Computed values

Crystal & Symmetry & Case & Method & Remark & Volume [Å³ per atom] & experimental value \\
\hline
ordered Cd$_{0.5}$Hg$_{0.5}$Se & P3m1, no. 156 & +1% (0001) biaxial strain & r²SCAN & - & 29.6 & - \\
hexagonal close-packed Zn & - & - & PBE & - & 15.4 & volume 15.21 Å³/atom (diffraction) \\
CsHgBr$_3$ & Pm-3m, no. 221 & - & PBEsol & - & 34.2 & volume 38.42 Å³/atom (diffraction) \\
half-Heusler TaFeSb & F-43m & +3% uniaxial strain along [110] & CHGNet 0.3.0 (machine-learned potential) & - & 18.0 & - \\
L11 PtCu & - & - & CHGNet 0.3.0 (machine-learned potential) & - & 14.0 & - \\
α-quartz SiO$_2$ & P3$_2$21, no. 154 & -1% (0001) biaxial strain & PBE & - & 13.2 & unstrained SiO2 (P3121): volume 12.56 Å³/atom (diffraction) \\
zincblende Sn$_{0.5}$Ge$_{0.5}$ & - & - & GFN1-xTB (tight binding) & - & 28.3 & - \\
TiTaAl2 & Pmmm & at 1.5 GPa & r2SCAN+rVV10 & - & 16.0 & - \\
CrTaO$_4$ & I4$_1$md, no. 109 & +3% (001) biaxial strain & PBEsol & - & 11.2 & - \\
KO$_3$Br & R3m, no. 160 & - & PET-MAD-S 1.6 (machine-learned potential) & - & 17.1 & volume 16.95 Å³/atom (diffraction) \\
TaW & P3m1, no. 156 & - & r²SCAN & - & 17.5 & - \\
MgZn$_5$O$_6$ & P31m, no. 157 & - & MACE-MPA-0 (machine-learned potential) & - & 12.4 & - \\
AlAsO4 & I-4 & - & PBE & - & 17.1 & AlAsO4 (P3121): volume 13.68 Å³/atom (diffraction) \\
WP & P-6m2 & - & PBEsol & - & 14.4 & WP (Pnma): volume 14.39 Å³/atom (diffraction) \\
AlNiCu & P3m1, no. 156 & - & EAM (force field) & doubtful: it relaxed to a cell whose proportions differ from the given one's by over 8% & 13.1 & - \\
SnHfS4 & Cmmm & - & PBEsol & - & 22.5 & - \\